DFT results

| formula | space group | case | method | remark | result | observed |
|---|---|---|---|---|---|---|
| Ti3SiC4 | P-6m2 | - | rev-vdW-DF2 | - | atomic volume 11 Å^3/atom | - |
| Ti2CaBaO6 | Pmm2 | +2.4% biaxial strain in the (100) plane | HSE06 hybrid DFT | - | theoretical E_g (direct) 4.392 eV | - |
| C4H5NO4S | P-1 | -1% biaxial strain in the (100) plane | GW (G₀W₀@r²SCAN) | - | theoretical E_g (direct) 6.676 eV | - |
| Au3Lu2Y | P4/mmm | - | PET-OMAD-S (machine-learned potential) | - | c44 36.34 GPa; Poisson's ratio (Hill) 0.339; isotropic aggregate V_P 3.245 km s⁻¹; shear sound speed (polycrystalline) 1.600 km s⁻¹; Debye temperature from elastic constants 192.1 K | - |
| PtNiNa4Se4 | Cm | - | evGW0@PBEsol | - | theoretical band-gap energy 1.4 eV | - |
| GeH3BrClF | Pnma | - | DFT-LDA | doubtful: the result may have an error that comes from the set-up or the analysis | average electron effective mass 2.58 m_e | - |
| USb2 | P4/nmm | - | HSE06 hybrid DFT | - | atomic volume 28 Å^3/atom | volume 26.59 Å³/atom (diffraction) |
| AlIn2TiO6 | R3 | +2% biaxial strain in the (0001) plane, other dimensions held | r2SCAN meta-GGA | - | average nearest-neighbor distance ⟨d_NN⟩ 2.009 Å; distance from indium to the closest atom in its first coordination shell 2.155 Å; maximum first-shell bond length around indium 2.324 Å | - |
| InPd3Ag3Sb | Imm2 | +1.2% biaxial strain in the (010) plane | r2SCAN meta-GGA | - | a 4.847 Å; b lattice parameter 4.738 Å; c-axis length 12.38 Å; theoretical density 10.27 g/cc; average nearest-neighbor distance ⟨d_NN⟩ 2.773 Å; distance from palladium to the closest atom in its first coordination shell 2.730 Å | - |
| Hf2Cu2In2Se5S | Pm | +3% uniaxial strain along [100], other dimensions held | r2SCAN meta-GGA | - | theoretical E_g (direct) 0.658 eV | - |
| CuMn4C2As | P-6m2 | - | HSE06 hybrid DFT | doubtful | atomic volume 12 Å^3/atom | - |
| TiOsFeAl | F-43m | - | AM05+SOC | - | magnetic moment per atom 0.2 Bohr magnetons per atom | - |
| Bi4Cu3Mg3 | P-43m | - | r2SCAN meta-GGA | - | E_f 0.1 eV atom⁻¹ | - |
| Hg2Cd5STe6 | Cm | -2.4% biaxial strain in the (001) plane | HSE06 hybrid DFT | - | atomic volume 33 Å^3/atom | - |
| InLaRb2Te4 | P2/m | - | r2SCAN meta-GGA | - | atomic volume 39 Å^3/atom | - |
| Hg3Be4S6Se | R3m | - | DFT (PBEsol) | - | m_h* (harmonic average over directions) 0.431 m_e | - |
| Hg2Mn2STe3 | Pmmm | - | DFT (PBEsol) | - | magnetic moment per atom 1.2 Bohr magnetons per atom | - |
| AuBaSeF | P4/nmm | - | DFT-LDA | - | atomic volume 21 Å^3/atom | - |
| BaSrSn4 | P2/m | - | BEEF-vdW | - | D(E) averaged from about 0.2 eV below to about 0.2 eV above E_F 0.082 states/eV per atom | - |
| Sr3Si2SnGe | Imm2 | - | DFT (PBEsol) | - | D(E) averaged from about 0.2 eV below to about 0.2 eV above E_F 0.589 states/eV per atom | - |
| Rh3IrMo8Nb4 | Cm | +3% biaxial strain in the (001) plane | r²SCAN+SOC | - | D(E) averaged from about 0.4 eV below to about 0.4 eV above E_F 1.040 states/eV per atom | - |
| Ge4SSeTe2 | C2/m | - | SevenNet-0 (machine-learned potential) | - | Hill-averaged shear modulus G_H 36.16 GPa; Hill-averaged Young's modulus 90.30 GPa; Poisson's ratio (Hill) 0.249; isotropic aggregate V_P 4.394 km s⁻¹; shear sound speed (polycrystalline) 2.541 km s⁻¹; Debye temperature from elastic constants 289.8 K | - |
| IrMn7 | Fm-3m | -0.5% uniaxial strain along [001] | MACE-MPA-0 (machine-learned potential) | - | atomic volume 12 Å^3/atom | - |
| KYbO2 | R-3m | - | mBJ | doubtful | m_h* (harmonic average over directions) 1.394 m_e | - |